SnGeSi2O8 (#1) was studied in PBE+D3(BJ), where its volume equals 16.4 Å³ per atom. Within GGA-PBEsol, Au3AsS3 (#161) is found to have a volume of 20.6 Å³ per atom. Within MACE-MPA-0 (machine-learned potential), ZnMn2Se4 (#227) is found to have a volume of 21.8 Å³ per atom. Co2AgCu2 (C2/m) was studied in GGA-PBEsol, where its volume equals 12.2 Å³ per atom. Within LDA, sodium tantalum oxide (NaTaO3) (#161) is found to have a volume of 11.6 Å³ per atom. As measured, NaTaO3 (Pnma) has a volume of 12.54 Å³/atom (diffraction). GaBAl2N2P2 (#6) was studied in PET-OMAD-S (machine-learned potential), where its volume equals 13.2 Å³ per atom. aluminium oxide (Al2O3) (#60) was studied in GGA-PBEsol, where its volume equals 8.5 Å³ per atom. Experimentally, Al2O3 (R-3c) has a volume of 8.47 Å³/atom (diffraction). Hf3ZrP4I4 (#156) was studied in MACE-MPA-0+D3(BJ) (machine-learned potential), where its volume equals 28.1 Å³ per atom. gallium(III) antimonide-I was studied in r²SCAN, where its volume equals 28.9 Å³ per atom. Within PET-OMat-S (machine-learned potential), YScAlN3 (#44) is found to have a volume of 11.8 Å³ per atom. ordered Mg0.5Zn0.5O (#160) was studied in PET-OMat-S+D3(BJ) (machine-learned potential), where its volume equals 12.0 Å³ per atom. Within SevenNet-0 (machine-learned potential), dipotassium monofluorophosphate (K2PO3F) (#62) is found to have a volume of 17.2 Å³ per atom. As measured, it has a volume of 16.29 Å³/atom (diffraction). NiPt3Ge2Si2 (Pm) was studied in GGA-PBE, where its volume equals 15.4 Å³ per atom. RhNiPb4 (I422) was studied in PET-OMat-S (machine-learned potential), where its volume equals 22.6 Å³ per atom. Within GGA-PBEsol, Cd4SSeTe2 (#8) is found to have a volume of 30.2 Å³ per atom. CuIr (#123) was studied in GGA-PBEsol, where its volume equals 12.9 Å³ per atom. Within GGA-PBEsol, FeCoNi (#107) is found to have a volume of 10.6 Å³ per atom. SrZrO2 (#160) was studied in LDA, where its volume equals 18.1 Å³ per atom. ordered Zr0.75Ti0.25O2 (#121) was studied in MACE-MPA-0 (machine-learned potential), where its volume equals 11.5 Å³ per atom. Within MACE-MPA-0 (machine-learned potential), CdHg3STe3 (Pmm2) is found to have a volume of 34.4 Å³ per atom. Bi2InSbS6 (#8) was studied in PET-OMat-S+D3(BJ) (machine-learned potential), where its volume equals 23.7 Å³ per atom. CaAs3 (#12) was studied in PET-OMAD-S (machine-learned potential), where its volume equals 22.2 Å³ per atom. Experiment gives CaAs3 (P-1) a volume of 22.86 Å³/atom (diffraction). vacancy-ordered double perovskite rubidium hexachlorohafnate was studied in r²SCAN, where its volume equals 29.0 Å³ per atom. ZrSi3O8 (#65) was studied in GGA-PBEsol, where its volume equals 9.0 Å³ per atom. Within PBE+D3(BJ), TiSiS4 (#115) is found to have a volume of 21.5 Å³ per atom. Within GGA-PBE, zirconium trialuminide (ZrAl3) (#69) is found to have a volume of 17.5 Å³ per atom. As measured, ZrAl3 (I4/mmm) has a volume of 17.26 Å³/atom (diffraction). Si2GeSn (P3m1) was studied in GGA-PBEsol, where its volume equals 24.0 Å³ per atom. Al3GaO6 (Cm) was studied in revPBE+D3, where its volume equals 9.8 Å³ per atom. Within LDA, Ti2AgIn (#99) is found to have a volume of 17.0 Å³ per atom. Hf2TaC3 (#139) was studied in GGA-PBEsol, where its volume equals 11.8 Å³ per atom. Within GGA-PBE, GeSi2 (#156) is found to have a volume of 21.5 Å³ per atom. RbNaTiF6 (#216) was studied in PET-OMAD-S (machine-learned potential), where its volume equals 16.4 Å³ per atom.